DFT results

WMoCuLi2O8 (P1), V(Li)⁰ center (site 2 of 2), supercell size: 26 atoms | DFT (PBE) | cell spin magnetic moment: 0.994 μB | highest spin magnetic moment among all atomic sites: 0.564 μB
3R-molybdenum diselenide (R3m), two-dimensional structure, layer number N = 1 | optB88-vdW | E_f: -0.6 eV atom⁻¹
HfSn3Ge2Si2O16 (P1) | MACE-MPA-0 (machine-learned potential) | E_f: -2.2 eV atom⁻¹
Mn3Ni3AsP2 (P-6), Cu substituting for Ni, 1 in 9 | DFT (PBE) (remark: not the ground state) | substitution energy E_sub: 1.1 eV
NaCl-type calcium telluride, (001) face, film thickness 9.4 Å | PBEsol+D3(BJ) | E_vac − E_CBM: 3.0 eV; vs experimental value: CaTe (Fm-3m): electron affinity 3.53 eV (temperature dependence of conductivity and thermionic emission)
zinc-blende cadmium telluride | PET-MAD-S 1.6 (machine-learned potential) | aggregate compressional wave velocity VP: 2.926 km s⁻¹ | transverse wave speed cT in a polycrystalline solid: 1.247 km s⁻¹ | Debye temperature ΘD from the average sound velocity: 128.1 K; vs experimental value: longitudinal speed of sound 3.35 km/s (zincblende), transverse speed of sound 1.7 km/s (zincblende, 300 K), Debye temperature 160 K (cubic)
CsI3 (cesium triiodide) (Pnma), (001) face, film thickness 15.7 Å | DFT (PBE) | E_vac − E_CBM: 4.1 eV
ordered Cd0.75Hg0.25S (P-43m) | PET-OMAD-S (machine-learned potential) | Debye temperature ΘD from the average sound velocity: 197.1 K
InGa2SbAs2 (P3m1), Cd substituting for Ga (next to 1 As and 3 Sb), 12.5% Cd | DFT (PBE) | mean density of states in a window of roughly ±0.4 eV centred on EF: 0.120 states/eV per atom
ordered Mg0.75Zn0.25O (Pmmm), V(O)⁰ center (site 2 of 3), 32-atom supercell, referenced to the pure elements | DFT (PBEsol) | defect formation enthalpy ΔHf: 5.6 eV
Sn4S3Se5 (P1), In substituting for Sn (site 3 of 4), 1 in 8 | DFT (LDA) | calculated widest band gap in the vicinity of the Fermi level: 0.599 eV | calculated gap between the highest occupied and lowest unoccupied levels: 0.000 eV
wurtzite mercuric telluride (P63mc), (10-10) face, film thickness 4.0 Å | revPBE (remark: doubtful: it includes the strain energy of another functional's geometry) | E_surf: 0.0 J/m^2
pyrite-type platinum diphosphide (Pa-3), (001) face, film thickness 5.7 Å | DFT (PBEsol) | E_vac − E_CBM: 4.9 eV
YGaO3 (R-3c) | DFT (r2SCAN) | E_f: -2.9 eV atom⁻¹
ordered Sb2S2.5Se0.5 (Cm), two-dimensional structure, 2-layer slab | HSE06@PBE (remark: doubtful) | E_vac − E_CBM: 4.7 eV
ordered Ga0.5Al0.5N, (100)-oriented slab, ~10 Å thick ({11-20} of the parent hexagonal lattice), outermost Al replaced by Sb | TPSS | ionization potential (IP): 5.1 eV
Ta (Im-3m) | DFT (PBE) | mean atomic volume: 18 Å³/atom; vs experimental value: volume 18.06 Å³/atom (diffraction)
alpha-Ti (P63/mmc), (11-20) surface, 4.4 Å film | PET-OMat-S (machine-learned potential) | E_surf: 1.8 J/m^2; vs experimental value: Ti (P63/mmc): mean surface energy 1.7 J/m²
Si2GeSn (P-4m2), neutral Ge-on-Sn antisite, 32-atom cell | AM05 | calculated gap between the highest occupied and lowest unoccupied levels: 0.126 eV
ordered Ge0.5Si0.5S2 (I-4), B(Si) center, on 1 of 5 sublattice sites | PET-OMat-S (machine-learned potential) | substitution energy E_sub: 1.5 eV
B1 sodium fluoride, Ag(Na) center, on 1 of 16 sublattice sites | DFT (PBEsol) | unit-cell parameter a: 4.668 angstrom | ⟨d⟩ from the doped site to its 6 NNs: 2.415 angstrom | ΔV/V (per-atom volumes): 1.454 %
rutile hafnia, (001) face, film thickness 6.4 Å | DFT (LDA) | E_surf: 1.9 J/m^2
ordered Hf0.5Ti0.5O2 (P2/c), (001) face, film thickness 5.0 Å | DFT (PBEsol) | E_vac − E_CBM: 3.2 eV
Zr2HfSe6 (R-3), two-dimensional structure, layer number N = 1 | PBE+D3(BJ) | cleavage energy Ecl: 0.4 J/m^2
ZrSiC2 (Pmc21), neutral C vacancy (4-fold site), 32-atom cell, from the pure elements | PET-OMat-S (machine-learned potential) | defect formation enthalpy ΔHf: 0.5 eV
WZrCO (R3m), Nb(Zr) center, on 1 of 7 sublattice sites | DFT (PBE) | mean density of states in a window of roughly ±0.4 eV centred on EF: 0.321 states/eV per atom
ZnCdMgO3 (P3m1), (11-20) face, film thickness 10.1 Å | vdW-DF-C09 (remark: doubtful: it includes the strain energy of another functional's geometry) | E_surf: 1.2 J/m^2
AlGaNP (P2221) | DFT (r2SCAN) (remark: doubtful) | mean density of states in a window of roughly ±0.4 eV centred on EF: 0.034 states/eV per atom
Pd4Y3 (R-3), Au(Pd) center (site 2 of 3), 12.5% Au substitution | revTPSS | mean density of states in a window of roughly ±0.4 eV centred on EF: 0.567 states/eV per atom
SrCa2F6, (110) film, about 10 Å thick ({111} on the underlying cubic axes), with Br for the outermost F | DFT (PBE) | ionization potential (IP): 7.6 eV
monoclinic silver(I,III) oxide, (001) face, film thickness 10.7 Å | revTPSS | E_vac − E_CBM: 5.6 eV
MgC2 (magnesium acetylide) (I4/mmm), B(C) center, on 1 of 16 sublattice sites | DFT (LDA) (remark: doubtful: it includes the strain energy of another functional's geometry) | substitution energy E_sub: 1.2 eV